First-principles data

formula & space group & case & functional & remark & result & expt. \\
\hline
ZrTaC2 & P4/mmm, #123 & - & PBE & - & enthalpy of formation -0.79 eV atom⁻¹ & - \\
ScTiN2 & R-3m, #166 & neutral point defect v_N, 28-atom cell & PBEsol & - & average outward displacement of the defect's nearest neighbors 0.086 Å; maximum host-atom displacement 0.108 Å & - \\
In4AlP3As2 & R3m & - & r2SCAN+rVV10 & - & CBM effective mass 0.07 m_0 & - \\
Ga5AlPN2As3 & Pm, #6 & - & PBEsol & - & mean bond length at the P site for 4-fold coordination 2.349 Å; mean bond length at the N site for 4-fold coordination 2.077 Å & - \\
Zn2SnGeN4 & Pc & - & PET-OMAD-S+D3(BJ) (machine-learned potential) & - & K0 164 GPa & - \\
anti-ThCr2Si2-type Ce2BiO2 & - & - & MACE-MPA-0 (machine-learned potential) & - & volume per atom 21.2 Å³/atom & volume = 22.35 Å³/atom (diffraction) \\
ordered Na0.5Li0.5GeSiN3 & Cm, #8 & - & r2SCAN & doubtful: it includes the strain energy of another functional's geometry & NaGeSiN3–LiGeSiN3 mixing energy (Cm endmembers as reference) 33.33 meV atom⁻¹ & - \\
Ga3As2Sb(100) surface & Imm2, #44 & 6.2 Å film & PBE & - & VBM depth below vacuum 4.74 eV & - \\
tetradymite-type Sb2SeTe2 & - & - & r2SCAN & doubtful: it includes the strain energy of another functional's geometry & enthalpy of formation -0.17 eV atom⁻¹ & - \\
TiVGeSi3 & C222, #21 & - & r2SCAN & - & enthalpy of formation -0.40 eV atom⁻¹ & - \\
InBPAs(11-20) surface & P3m1, #156 & 3.7 Å film & PET-OMat-S (machine-learned potential) & - & γ_surf 0.24 J/m2 & - \\
CdO & F-43m & (110) surface, 14.6 Å film & HSE06 & - & calculated band gap 1.35 eV & bulk CdO (Fm-3m): optical gap = 2.5 eV (direct) \\
Ba2CaPbGe4O12 & I4/mmm & - & PBEsol & - & mass per unit volume 7.257 g/cm³; avg. NN distance rNN 2.073 Å; a-axis lattice constant 5.466 Å; unit-cell edge length c 15.38 Å; mean bond length at the Ca site for 12-fold coordination 2.671 Å; mean bond length at the Pb site for 12-fold coordination 2.708 Å & - \\
Li2NbSbO6 & R3, #146 & neutral point defect Li_i, 40-atom cell, from the pure elements & PBEsol & doubtful: it includes the strain energy of another functional's geometry & E_f -0.90 eV & - \\
W2MoCrN4 & P-3m1, #164 & point defect O_N (next to 3 Cr and 3 W), 25% O & PBE & doubtful & near-Fermi-level density of states (DOS, window half-width ≈ 0.4 eV) 0.573 states/eV per atom & - \\
Nb2CN & P-3m1, #164 & neutral point defect N_i, 36-atom cell, from the pure elements & PET-OMAD-S (machine-learned potential) & - & E_f 3.67 eV & - \\
ordered HfSn0.5Si0.5O4 & P-1, #2 & - & PBEsol & - & CBM effective mass 0.55 m_0 & - \\
BiSbSe3 & - & Zn substituting for Bi in a sheet, 1 in 7 & PBE & doubtful & vacuum work function 5.47 eV & - \\
Al3PAsSb(010) surface & Cm, #8 & 4.1 Å film & HSE06@PBE & - & calculated band gap 2.54 eV & - \\
TaWMo3(010) surface & Cm, #8 & 8.9 Å film & PBEsol & - & avg. NN distance rNN 2.655 Å; extent of the slab's atomic coordinates along the surface normal 6.710 Å; minimum interatomic distance 2.628 Å & - \\
beta-Si3N4 & - & neutral point defect H_i, 28-atom cell & PBEsol & doubtful & net spin magnetic moment per cell 0.220 μB; largest atomic spin magnetic moment 0.011 μB & - \\
ScAl2N3(10-10) surface & P-3m1, #164 & 9.1 Å film & PBEsol & - & VBM depth below vacuum 4.17 eV & - \\
YAl4N5 & C2/m & (100) surface, 4.3 Å film & HSE06 & - & vacuum work function 5.13 eV & - \\
Li3TaO4 & Pmn21 & neutral Ta interstitial, 32-atom cell, from the pure elements & PBE & doubtful: it includes the strain energy of another functional's geometry & E_f 6.42 eV & - \\